formula & space group & case & functional & remark & result & lab value \\
\hline
Sr2Fe2OSe2F2 & I4/mmm & spins ferromagnetic & LDA & - & theoretical band gap 0.00 eV & - \\
Nb2Se5 & Pmmn, No. 59 & - & HISS & - & theoretical band gap 1.23 eV & - \\
T′-type La3Ni2O6 & - & (001) in-plane biaxial strain of -2.4% & PBEsol & - & volume 13.0 Å³/atom & unstrained La3Ni2O6 (I4/mmm): volume 13.83 Å³/atom (298 K, diffraction) \\
TiRu4Al3 & P4/mmm, No. 123 & - & MS2 & - & formation energy -0.74 eV/atom & - \\
Cd3Zn2Se3Te2 & Cm, No. 8 & -2.25% strain applied along the [100] axis & PBEsol & - & electron effective mass 0.06 m_e & - \\
LuPdAl & Pnma, No. 62 & - & HISS & - & volume 19.0 Å³/atom & - \\
wurtzite HgSe & P63mc & - & vdW-DF3-opt1 & - & energy relative to the P63/mmc structure -98.46 meV/atom & - \\
Ni2BrCl3 & P-1, No. 2 & P-1 ordering, 43% unlike pairs & B3LYP & - & theoretical band gap 2.49 eV & - \\
ScOI & C2/m, No. 12 & - & r²SCAN+rVV10 & - & theoretical band gap 2.32 eV & - \\
Cr3Au5 & Cmmm, No. 65 & - & PBEsol & not the ground state & formation energy 0.24 eV/atom & - \\
VMnCoNi & Pmmm, No. 47 & - & SevenNet-0 (machine-learned potential) & doubtful: it relaxed to a cell whose proportions differ from the given one's by over 8% & shear modulus (Hill average) 40.37 GPa; Young's modulus (Hill average) 109.6 GPa; Poisson's ratio (Hill average) 0.358; longitudinal speed of sound in a polycrystal 4.758 km/s; transverse speed of sound in a polycrystal 2.239 km/s; elastic Debye temperature 332.2 K & - \\
UV2 & Fd-3m, No. 227 & +4.5% [001] uniaxial strain, lateral dimensions fixed & MACE-MPA-0 (machine-learned potential) & - & lowest optical phonon at the zone centre (negative if imaginary) 46.32 cm⁻¹ & - \\
Ru9Co & P-6m2, No. 187 & - & BEEF-vdW & - & magnetic moment 0.15 μB/atom & - \\
Fe3Co4Ni5 & Pmm2, No. 25 & - & PBEsol & - & density of states within about 0.4 eV of the Fermi level 0.916 states/eV per atom; spin polarisation near the Fermi level -40.88 %; largest spin moment on one atom 2.687 μB & - \\
FeCo2Pt4Ni & P2/m, No. 10 & - & PET-OMat-S (machine-learned potential) & - & formation energy -0.14 eV/atom & - \\
C13H10N4O5 & C2, No. 5 & (010) in-plane biaxial strain of +3% & HISS & - & electron effective mass 3.71 m_e & - \\
Hf2CrMn & Fm-3m & -3% uniaxial strain along [111], other dimensions held & PBEsol & - & magnetic moment 0.61 μB/atom & - \\
TaNbSn4 & I422, No. 97 & (110) in-plane biaxial strain of +4.5% & HSE12s & - & density of states within about 0.2 eV of the Fermi level 0.480 states/eV per atom; energy relative to the unstrained cell 57.22 meV/atom; mean in-plane stress, positive in tension 8.353 GPa & - \\
ZnNi5 & P-62m, No. 189 & - & r2SCAN & - & formation energy -0.03 eV/atom & - \\
ScTiN2 & P4/mmm & on the lattice of ScZrN2 & TM & - & theoretical band gap 0.00 eV & - \\
B-Ta2O5 & - & (100) in-plane biaxial strain of +1% & r2SCAN & doubtful & hole mass (harmonic mean over directions) 4.254 m_e & - \\
ZrTiIr6 & Fm-3m, No. 225 & +1.6% strain applied along the [001] axis & r2SCAN & - & density 17.85 g/cm³; mean distance to the nearest neighbour 2.751 Å; shortest distance from Ir to its first shell of neighbours 2.751 Å; longest distance from Ir to its first shell of neighbours 2.780 Å; mean transverse strain -0.521 % & - \\
Sc4FeZn & P4/mmm & - & r2SCAN & doubtful: the average over energy may be far from the value at the Fermi level itself, and can even change the other way & density of states within about 0.2 eV of the Fermi level 0.825 states/eV per atom & - \\
FeMnNi3 & Cmcm, No. 63 & pressure: 5 GPa & r2SCAN & - & volume 11.3 Å³/atom & - \\
Ca2MgSe3 & Immm, No. 71 & - & WC & doubtful: it includes the strain energy of another functional's geometry & formation energy -1.89 eV/atom & - \\
Sr2Fe3O5 & Cmmm, No. 65 & opposite spins on successive (100) layers & r2SCAN & - & volume 13.8 Å³/atom & - \\
Mg2Pd2Ga & Immm, No. 71 & - & PET-OMat-S (machine-learned potential) & - & formation energy -0.61 eV/atom & - \\
TaP & I41md & -0.8% uniaxial strain along [110] & LAK & - & volume 16.0 Å³/atom & - \\
Nb2MoSe4Te2 & P3m1, No. 156 & - & r²SCAN+rVV10 & - & formation energy -0.76 eV/atom & - \\
La3Y2LuO9 & P3m1, No. 156 & (10-10)-plane biaxial strain: -2.25%, cell clamped out of plane & SG4 & doubtful & hole mass (harmonic mean over directions) 3.694 m_e & - \\
Al2Ga3N3As2 & C2, No. 5 & (001)-plane biaxial strain: +3%, cell clamped out of plane & r2SCAN & - & energy relative to the unstrained cell 24.25 meV/atom; mean in-plane stress, positive in tension 8.320 GPa & - \\
MoO3 & Cmcm, No. 63 & -1% strain applied along the [010] axis & LAK & - & theoretical smallest direct gap 1.388 eV & MoO3 (orthorhombic alpha-MoO3, Pnma): smallest direct gap 3.2 eV (nanostructure, diffuse reflectance spectroscopy) \\